First-principles data

Crystal	Symmetry	Method	Result	expt.
Tl2SrPuSe4	P2/m	DFT-HSE06	calculated minimum direct energy gap 0.60 eV	-
Cu2FeAsO6	P1, triclinic	DFT-HSE06	calculated minimum direct energy gap 2.84 eV	-
Rb3LiOsO4	C2/c, monoclinic	DFT-HSE06	calculated minimum direct energy gap 2.12 eV	-
Li2W2O7	P-1, triclinic	DFT-HSE06	calculated minimum direct energy gap 5.20 eV; calculated electronic band gap Eg with SOC included 5.11 eV; calculated minimum direct band gap with spin-orbit coupling 5.17 eV	band gap 4.03 eV (powder, UV-Vis diffuse reflectance), optical gap 4.03 eV (powder, absorption onset in UV-Vis diffuse reflectance)
LiB6O9F	Pna2_1, orthorhombic	DFT-HSE06	calculated minimum direct energy gap 8.36 eV; calculated electronic band gap Eg with SOC included 8.36 eV	-
C10H7BrN2	P2_1/c, monoclinic	DFT-HSE06	calculated minimum direct energy gap 4.04 eV; calculated electronic band gap Eg with SOC included 4.02 eV	-
Mn2I5Cl	Pm, monoclinic	DFT-HSE06	calculated minimum direct energy gap 0.45 eV	-
K3PaCl7	Cm, monoclinic	r²SCAN+rVV10	calculated minimum direct energy gap 1.11 eV; calculated electronic band gap Eg with SOC included 0.91 eV	-
In4SnSe8	R3m, rhombohedral	r²SCAN+rVV10	calculated minimum direct energy gap 0.23 eV; calculated electronic band gap Eg with SOC included 0.10 eV	-
CsTlCeF6	P312	DFT-HSE06	calculated minimum direct energy gap 3.71 eV; calculated electronic band gap Eg with SOC included 3.62 eV; calculated minimum direct band gap with spin-orbit coupling 3.62 eV	-
CsMnO2	C2/c, monoclinic	r²SCAN+U	calculated minimum direct energy gap 2.84 eV	-
BiScO3	P2_1/c, monoclinic	DFT-HSE06	calculated minimum direct energy gap 3.95 eV; calculated electronic band gap Eg with SOC included 3.63 eV; calculated minimum direct band gap with spin-orbit coupling 3.73 eV	-
Cs2LaBiSe4	P2/m, monoclinic	DFT-HSE06	calculated minimum direct energy gap 2.58 eV; calculated electronic band gap Eg with SOC included 1.82 eV; calculated minimum direct band gap with spin-orbit coupling 2.04 eV	-
C14H15NO2S	P-1, triclinic	DFT-HSE06	calculated minimum direct energy gap 4.15 eV; calculated electronic band gap Eg with SOC included 4.15 eV	-
NpSe2I2	C2/m	DFT-HSE06	calculated minimum direct energy gap 1.66 eV	-
Gd2TiMoO8	I-4, tetragonal	DFT-HSE06	calculated minimum direct energy gap 3.91 eV	-
SrSbSe2F	P4/nmm	DFT-HSE06	calculated minimum direct energy gap 0.14 eV; calculated electronic band gap Eg with SOC included 0.00 eV	-
RbScGeSe3	P21/m	DFT-HSE06	calculated minimum direct energy gap 1.59 eV; calculated electronic band gap Eg with SOC included 1.53 eV	-
In3O2F5	Pnma, orthorhombic	DFT-r2SCAN	calculated minimum direct energy gap 2.13 eV	-
K4I2O9	P6_3/mmc, hexagonal	DFT-HSE06	calculated minimum direct energy gap 4.02 eV; calculated electronic band gap Eg with SOC included 4.03 eV; calculated minimum direct band gap with spin-orbit coupling 4.03 eV	-
K4NiP2S8	P-1, triclinic	DFT-HSE06	calculated minimum direct energy gap 3.06 eV; calculated electronic band gap Eg with SOC included 3.01 eV	-
Cs2Li2GeO4	P-1, triclinic	DFT-HSE06	calculated minimum direct energy gap 5.42 eV; calculated electronic band gap Eg with SOC included 5.32 eV	-
TlCoHfS3	P21/m	DFT-HSE06	calculated minimum direct energy gap 1.41 eV; calculated electronic band gap Eg with SOC included 1.32 eV	-
HfV2F8	C2/m, monoclinic	DFT-HSE06	calculated minimum direct energy gap 3.84 eV; calculated electronic band gap Eg with SOC included 3.66 eV	-